At the PW91 level, CdHg3SeTe3 in P4/mmm shows a density of states N(E) averaged over approximately EF ± 0.2 eV of 0.524 states/eV per atom. At the r2SCAN level, Ge2Si in I-4m2 (biaxially strained by +2% in the (001) plane) shows an atomic volume of 22.3 Å³/atom. According to PBEsol, CaTeO3 (calcium tellurite) in P2_1/m has a formation energy of -1.98 eV/atom. As measured, CaTeO3 (phase not stated) has a formation enthalpy of -1123 kJ/mol. According to r2SCAN, Zr2HfO6 in P-3m1 (using the Zr2TiO6 cell parameters) has an electron effective mass of 0.87 m_e. At the PET-OMat-S (machine-learned potential) level, rock-salt indium nitride shows an arithmetic mean of the Voigt and Reuss shear moduli of 90.39 GPa, a Hill-averaged Young's modulus of 225.9 GPa, a stiffness matrix element C11 of 232.4 GPa, a stiffness matrix element C12 of 109.2 GPa and a stiffness matrix element C44 of 116.9 GPa. At the MS2 level, HfZrCN in P4/mmm shows an atomic volume of 12.1 Å³/atom. According to PBE+D3(BJ), ZnHgI4 in P-4m2 (-1.6% uniaxial strain along [100]) has an atomic volume of 37.5 Å³/atom. According to PBE+D3(BJ), Pt3S2Se4 in P-3m1 (uniaxial strain ε = -1.5% along [11-20]) has an a of 3.704 angstrom, a lattice parameter c of 14.45 angstrom, a ρ_calc of 9.428 g/cc, a mean distance to the closest neighbouring atom of 2.468 angstrom, a shortest Pt–neighbor distance in the first coordination shell of 2.427 angstrom and a longest Pt–X distance (X = first-shell neighbor) of 2.515 angstrom. At the GW (G0W0@PBE) level, GeSiO4 in F-43m shows a calculated electronic band gap of 7.14 eV. According to r2SCAN, CuZn2GaSe4 in R3m (biaxially strained by +1% in the (0001) plane) has an atomic volume of 23.0 Å³/atom. According to PBEsol, Cs6OBr4 in R-3c (biaxially strained by -2.25% in the (10-10) plane) has an atomic volume of 40.5 Å³/atom. According to PBEsol, Hf3ZrO8 in I-42m (uniaxial strain ε = +3% along [001]) has an atomic volume of 11.2 Å³/atom. According to PET-OMat-S (machine-learned potential), GdNiGa2 in Cmmm has a wavenumber of the lowest-lying optical phonon at the Brillouin zone centre (negative if imaginary) of 64.12 cm^-1. At the PET-OMAD-S (machine-learned potential) level, HfTi2TaSi8 in Pm (remark: without LO-TO splitting) shows a highest phonon wavenumber at q = 0 (without LO–TO splitting) of 448 cm^-1. At the PET-OMat-S (machine-learned potential) level, HfCrAs4 in Cm shows an atomic volume of 17.8 Å³/atom. According to AM05, NaCl-type barium selenide (pressurized to 2 GPa) has an atomic volume of 34.2 Å³/atom. As measured, BaSe (Fm-3m) at ambient pressure has a volume of 35.94 Å³/atom (diffraction).